Calculated properties

With LDA, we obtain for ordered In0.25Al0.75N in P3m1 (at 8 GPa) a calculated band gap of 1.53 eV.
Calculations on SbBO3 in P21/m with PBE yield a calculated band gap of 3.59 eV.
Calculations on a 2D form of Sn2PNCl2 with PBEsol+D3(BJ) yield a calculated band gap of 0.61 eV.
With r²SCAN, we obtain for Zn3Ge2 in P4/mbm (on the lattice of Hf3Ge2) a calculated band gap of 0.00 eV.
With LDA, we obtain for MoReSe4 in Cm (on the lattice of MoReS4) a calculated band gap of 0.00 eV.
With PW91, we obtain for Co4CrTi in F-43m (-2.25% biaxial strain in the (001) plane, other dimensions held) a calculated band gap of 0.00 eV.
With GW (G0W0 from PBE), we obtain for WSTe in P-3m1 a calculated band gap of 0.73 eV.
With SCAN, we obtain for CrIrO4 in Cmmm (remark: not the ground state) a calculated band gap of 0.00 eV.
Experiment gives CdS (P63mc) a band gap of 2.42 eV. With r²SCAN, we obtain for rock-salt CdS a calculated band gap of 0.73 eV.
With PBEsol, we obtain for WLa2O6 in I-42m (-1% biaxial strain in the (001) plane) a calculated band gap of 4.01 eV.
With HSE06, we obtain for ZrTiSr2O6 in P4/mmm a calculated band gap of 3.26 eV.
With GW (G0W0 from PBE), we obtain for Sc3AlN4 in Cmmm a calculated band gap of 1.08 eV.